Calculated properties

With DFT-r2SCAN, we obtain for NaLi3H8O4Cl4 [C2/m] a calculated Eg of 5.98 eV. Calculations on a freestanding sheet of BN with PBE+D3(BJ) yield a calculated Eg of 4.67 eV. Calculations on a freestanding sheet of PtSe2Te2Ti [#156] (2 layers) with r²SCAN+SOC yield a calculated Eg of 0.00 eV. With r²SCAN+rVV10, we obtain for SbI3Cl8 [P-1] a calculated Eg of 1.19 eV. Calculations on the (010) orthorhombic B4Fe surface (10.5 Å film) with SCAN (remark: doubtful) yield a calculated Eg of 0.00 eV. Measurements on bulk B4Fe (Pnnm) find a band gap of 0 eV (a metal, no gap). With DFT-HSE06, we obtain for the (110) surface of TiSnS4 [Imma] (10.0 Å film) a calculated Eg of 1.69 eV. Calculations on the (110) cubic GaP surface (5.8 Å film) with PBE0@PBE yield a calculated Eg of 1.65 eV. As measured, bulk GaP (zinc blende, F-43m) has a band gap of 2.26 eV (indirect). With HSE06@PBE, we obtain for the (110) zinc-blende Si0.5Ge0.5 surface (5.9 Å film, hydrogen-capped) a calculated Eg of 2.16 eV. Experiment gives Si0.5Ge0.5 (alloy, amorphous) an optical gap of 1.45 eV (film, hydrogenated a-Si,Ge:H, about 50 at.% Ge, glow discharge, Tauc plot). Calculations on ClLuPSc [#160] with WC yield a calculated Eg of 0.00 eV. Calculations on C3Ge2Sn [#44] with DFT-PBEsol yield a calculated Eg of 1.27 eV. Calculations on a freestanding sheet of Mo3S5Se with DFT-PBE yield a calculated Eg of 1.63 eV. With DFT-r2SCAN, we obtain for the (11-20) CoFeNi surface [#156] (6.2 Å film) a calculated Eg of 0.00 eV.